formula  symmetry  case  theory  remark  result  experiment
Cd2GaIn3O8  R-3m  -  MACE-MPA-0 (machine-learned potential)  -  K0 131 GPa  -
GeSi5  #156  -  HSE06@PBE  -  computed min. direct gap 1.832 eV  -
zinc blende ZnSe  -  -1.2% [110] uniaxial strain  Stillinger-Weber (force field)  -  atomic volume 22.7 Å3/atom  unstrained ZnSe (F-43m): volume = 22.76 Å³/atom (diffraction)
m-zirconia  -  -  optB86b-vdW  doubtful: it includes the strain energy of another functional's geometry  ΔEf -3.70 eV/atom  formation enthalpy = -261.5 kcal/mol, or -3.78 eV/atom (monoclinic, 298 K)
Ru2Ni  P4/nmm  -2% biaxial strain in the (100) plane  vdW-DF  -  computed Eg 0.00 eV  -
In2SSe2  #164  -  LDA  -  K0 37 GPa  -
Y2InAlN4  #156  -  PBEsol  -  Hill shear modulus 38.42 GPa; Hill Young's modulus EH 104.9 GPa; C11 188.7 GPa; C12 106.0 GPa; C13 105.8 GPa  -
PbSn4Te5  #139  -  PBE  -  computed min. direct gap 0.189 eV  -
face-centered cubic tungsten  -  -  r²SCAN  -  density of states N(E) averaged over approximately EF ± 0.2 eV 1.195 states/eV per atom; Fermi-surface average of vF 4.995 10⁵ m/s  -
CsCl-type CsAu  Pm-3m  -  LDA  -  computed Eg 0.47 eV  band gap = 2.5 eV
ordered InP0.6As0.4  #160  -  PBEsol+D3(BJ)  doubtful: the gap is so narrow that the bands may be inverted  mh* (harmonic average over directions) 0.065 m0  -
MgCdGa4O8  #216  biaxial ε∥ = -2%, (001) plane  PBE  -  lowest zone-center optical phonon frequency (negative if imaginary) 120.0 cm⁻¹; mean clamped-ion dielectric constant 4.097; mean long-wavelength refractive index 2.024; signed birefringence (nε − nω) 0.013  -
Sr2TiPbO6  #123  -  SevenNet-0 (machine-learned potential)  -  K0 130 GPa  -
Au3Ag2Sn  #12  -  PBEsol  -  ⟨d⟩ from the Ag site to its 9 NNs 2.884 Å  -
TaCu  #166  -  revPBE  -  atomic volume 16.0 Å3/atom  -
Co4Ni3Cu  Pmmm  at 6 GPa  PBE  -  density of states N(E) averaged over approximately EF ± 0.2 eV 1.153 states/eV per atom; spin polarisation near the Fermi level -73.05 %; maximum spin magnetic moment on a single atom 1.749 Bohr magnetons  -